First-principles data

Task: estimate the LDA+U result for a freestanding sheet of HgSnBr₆ (remark: doubtful).
Answer: m_e* 0.96 m_0

Q: What does DFT (PBEsol) give for Hf₅CuSn₃ (P6₃/mcm, No. 193) (external pressure of 8 GPa)?
A: The theoretical bandgap energy is 0.00 eV.

Q: What does DFT (PBE) give for ScFeTa₂O₈ (Imm2, No. 44)?
A: The net magnetic moment μ is 0.42 μB per atom.

Q: What does PET-MAD-S 1.6 (machine-learned potential) give for Pb3STe2 (I4/mmm) (-2.4% uniaxial strain along [001])?
A: The atomic volume is 31.7 A^3/atom.

Task: estimate the DFT (PBEsol) result for CsInCl₄ (P4₂/nmc, No. 137) (external pressure of 2 GPa).
Answer: a 6.843 Å, lattice constant c 8.275 Å, volumetric mass density 3.339 g/cm3, nearest-neighbor distance averaged over all atoms 2.517 Å, minimum first-shell coordination distance d_min of In 2.347 Å and d_max from In to its first coordination shell 2.347 Å

Q: What does DFT-LDA give for TaVN₂ (P-6, No. 174) (external pressure of 3 GPa)?
A: The atomic volume is 9.9 A^3/atom.

Q: What does r2SCAN meta-GGA give for ScAu₂ (I4/mmm, No. 139)?
A: The mean density of states in a window of roughly ±0.2 eV centred on E_F is 0.336 states/eV per atom and the average Fermi velocity is 6.114 10⁵ m/s.

Q: What does PBE+D3(BJ) give for BiSbSeTe2 (Cm) (-3% biaxial strain in the (001) plane)?
A: The d_max from Se to its first coordination shell is 3.087 Å and the (001) out-of-plane strain is 2.805 %.

Task: estimate the DFT (PBE) result for Na3WN3 (Cc) (+1% biaxial strain in the (010) plane) (remark: doubtful).
Answer: reciprocal of the direction-averaged inverse hole effective mass 3.355 m_0

Task: estimate the SevenNet-l3i5 (machine-learned potential) result for Ti₃Co₅ (Im-3m, No. 229).
Answer: lowest zone-center optical phonon frequency (negative if imaginary) -69.28 cm⁻¹

Task: estimate the PET-OMAD-S+D3(BJ) (machine-learned potential) result for RbCdSb (P4/nmm, No. 129) ((001) in-plane biaxial strain of -1.2%).
Answer: lowest zone-center optical phonon frequency (negative if imaginary) 40.29 cm⁻¹

Task: estimate the vdW-DF2 result for CdZn₃O₄ (Cm, No. 8).
Answer: formation energy -1.61 eV per atom

Q: What does PBE+D3(BJ) give for TaMoS₄ (P-6m2, No. 187) ((0001) in-plane biaxial strain of +1.2%)?
A: The a is 3.264 Å, the lattice constant c is 11.97 Å, the volumetric mass density is 6.094 g/cm3, the nearest-neighbor distance averaged over all atoms is 2.441 Å, the minimum first-shell coordination distance d_min of Ta is 2.459 Å and the d_max from Ta to its first coordination shell is 2.459 Å.

Q: What does DFT (PBEsol) give for SnGe₃Si₂N₈ (Imm2, No. 44)?
A: The m_e* is 0.25 m_0.

Task: estimate the SevenNet-l3i5 (machine-learned potential) result for Al₃InP₄ (P-43m, No. 215) ((001) in-plane biaxial strain of -0.5%).
Answer: energy relative to the unstrained structure 0.357 meV/atom and half-trace of the in-plane stress tensor (compression negative) -0.523 GPa

Q: What does DFT (PBE) give for AgCu₅Sb₂ (Amm2, No. 38) ((001) in-plane biaxial strain of +2%)?
A: The theoretical bandgap energy is 0.00 eV.

Task: estimate the DFT-LDA result for CoNi3 (P63/mmc) (remark: doubtful: it includes the strain energy of another functional's geometry).
Answer: formation energy 0.04 eV per atom

Q: What does DFT-LDA give for Pb₂SnTiO₆ (R3m, No. 160)?
A: The m_e* is 0.91 m_0.

Task: estimate the DFT (PBE) result for MgZrSb₂ (R-3m, No. 166).
Answer: formation energy -0.38 eV per atom

Q: What does DFT (PBE) give for CrFeCl4 (Cm) (+2.4% biaxial strain in the (001) plane)?
A: The theoretical bandgap energy is 0.00 eV.

Q: What does DFT (PBEsol) give for AuBiSe₂ (P3m1, No. 156)?
A: The a is 4.318 Å, the lattice constant c is 7.103 Å, the volumetric mass density is 8.163 g/cm3 and the nearest-neighbor distance averaged over all atoms is 2.698 Å.

Task: estimate the PET-OMat-S (machine-learned potential) result for Co₃Pt₂Mn₂ (I4/mmm, No. 139).
Answer: formation energy -0.05 eV per atom

Task: estimate the DFT (PBE) result for Ag₃Sn (P-6m2, No. 187) (external pressure of 10 GPa).
Answer: mean density of states in a window of roughly ±0.2 eV centred on E_F 0.253 states/eV per atom and average Fermi velocity 12.42 10⁵ m/s

Task: estimate the PET-OMat-S (machine-learned potential) result for ScInO₃ (P6₃/mmc, No. 194) (external pressure of 4.5 GPa).
Answer: atomic volume 13.0 A^3/atom

Task: estimate the optB88-vdW result for HfSSe (P3m1) (-1.2% biaxial strain in the (0001) plane).
Answer: theoretical bandgap energy 0.52 eV

Task: estimate the AM05 result for TiCoGe (P-62m, No. 189) (remark: doubtful: it includes the strain energy of another functional's geometry).
Answer: formation energy -0.64 eV per atom

Q: What does DFT (PBEsol) give for CoAl₄ (I4/m, No. 87) (ε_[001] = +1.6%, uniaxial)?
A: The average strain perpendicular to the loading direction is -0.458 %.

Task: estimate the PET-OMat-S (machine-learned potential) result for InAl₃Sb₄ (R3m, No. 160).
Answer: atomic volume 31.7 A^3/atom

Experimentally, Mg2Pb (Fm-3m) at ambient pressure has a volume of 26.62 Å³/atom (diffraction).
Task: estimate the PET-OMAD-S (machine-learned potential) result for antifluorite Mg₂Pb (external pressure of 3 GPa).
Answer: atomic volume 24.7 A^3/atom

Q: What does PBE+D3(BJ) give for HfZrS₃Se (P3m1, No. 156) ((0001) in-plane biaxial strain of +1.2%)?
A: The atomic volume is 22.7 A^3/atom.

Task: estimate the SevenNet-0 (machine-learned potential) result for ScInN₂ (P4/mmm, No. 123).
Answer: bulk modulus 185 GPa

Q: What does DFT (PBEsol) give for Ca₂RhO₄ (Cmce, No. 64)?
A: The atomic volume is 12.2 A^3/atom.